r2SCAN+rVV10 run on Sr4Pt (Cmce) finished: volume per atom = 45.1 Å^3/atom
DFT-r2SCAN run on Y5Ir13 (P-6m2) finished: volume per atom = 17.6 Å^3/atom
DFT-r2SCAN run on Zr3Nb2Ga3B (P63/mcm) finished: volume per atom = 17.1 Å^3/atom
DFT-r2SCAN run on Ba2LaReO6 (C2/m) finished: volume per atom = 15.9 Å^3/atom
DFT-r2SCAN run on Sc6AsS5 (C2/m) finished: volume per atom = 18.1 Å^3/atom
r2SCAN+rVV10 run on CaSc7In8Te16 (C2/m) finished: volume per atom = 30.1 Å^3/atom
r2SCAN+rVV10 run on CsCdAs (P4/nmm) finished: volume per atom = 30.8 Å^3/atom
DFT-HSE06 run on Sr3SnTe4 (Cmmm) finished: volume per atom = 36.5 Å^3/atom
DFT-r2SCAN run on Pt5In3 (Cmmm) finished: volume per atom = 16.9 Å^3/atom
DFT-r2SCAN run on Rb2ZnO2 (Ibam) finished: volume per atom = 18.8 Å^3/atom; vs experimental value: Rb2ZnO2 (P21/c): volume = 21.15 Å³/atom (diffraction)
DFT-r2SCAN run on ReAlGe (P4/nmm) finished: volume per atom = 14.3 Å^3/atom
r2SCAN+U run on Co8UO4(SO4)7 (Cmm2) finished: volume per atom = 11.4 Å^3/atom
r2SCAN+rVV10 run on Ca7Cd2Se3S6 (P-3m1) finished: volume per atom = 23.1 Å^3/atom
DFT-r2SCAN run on Cs2Br (P42/mnm) finished: volume per atom = 68.4 Å^3/atom
r2SCAN+U run on BaMn3Ti18O38 (R-3) finished: volume per atom = 11.0 Å^3/atom; vs experimental value: volume = 10.95 Å³/atom (diffraction)
r2SCAN+rVV10 run on ordered Cu3Te1.5S0.5 (R3c) finished: volume per atom = 18.6 Å^3/atom
r2SCAN+rVV10 run on Sr4Bi6O13 (Amm2) finished: volume per atom = 17.4 Å^3/atom
r2SCAN+rVV10 run on EuW18S35 (P3m1) finished: volume per atom = 18.4 Å^3/atom
DFT-r2SCAN run on NaCl-type ThN, treated as non-magnetic finished: volume per atom = 17.3 Å^3/atom; vs experimental value: ThN (Fm-3m): volume = 17.07 Å³/atom (diffraction)
DFT-r2SCAN run on CaYMgNbO6 (P21) finished: volume per atom = 11.8 Å^3/atom
r2SCAN+U run on Mg3CdV4F16 (Imm2) finished: volume per atom = 12.2 Å^3/atom
r2SCAN+rVV10 run on GaThTe3 (R-3) finished: volume per atom = 35.8 Å^3/atom
DFT-r2SCAN run on MoZn4In8Sn3P15O (Pm) finished: volume per atom = 23.6 Å^3/atom
DFT-r2SCAN run on Zn2Be3Si5N10 (I-4) finished: volume per atom = 9.1 Å^3/atom
r2SCAN+rVV10 run on KAl6O2N5 (P-4m2) finished: volume per atom = 11.1 Å^3/atom
r2SCAN+rVV10 run on Li2Ni12As7 (P-6) finished: volume per atom = 12.8 Å^3/atom
DFT-r2SCAN run on V13S24 (C2/m) finished: volume per atom = 18.0 Å^3/atom
DFT-HSE06 run on andalusite (Al2SiO5) finished: volume per atom = 10.7 Å^3/atom; vs experimental value: volume = 10.71 Å³/atom (295 K, diffraction)
r2SCAN+U run on PtMoO4 (C2/c) finished: volume per atom = 16.4 Å^3/atom
DFT-r2SCAN run on LiMnPd14S16 (P1) finished: volume per atom = 17.5 Å^3/atom
r2SCAN+rVV10 run on GdIn16CrAs6Se36 (P1) finished: volume per atom = 27.1 Å^3/atom
DFT-r2SCAN run on Pd3Te2 (Ibam), treated as non-magnetic finished: volume per atom = 20.0 Å^3/atom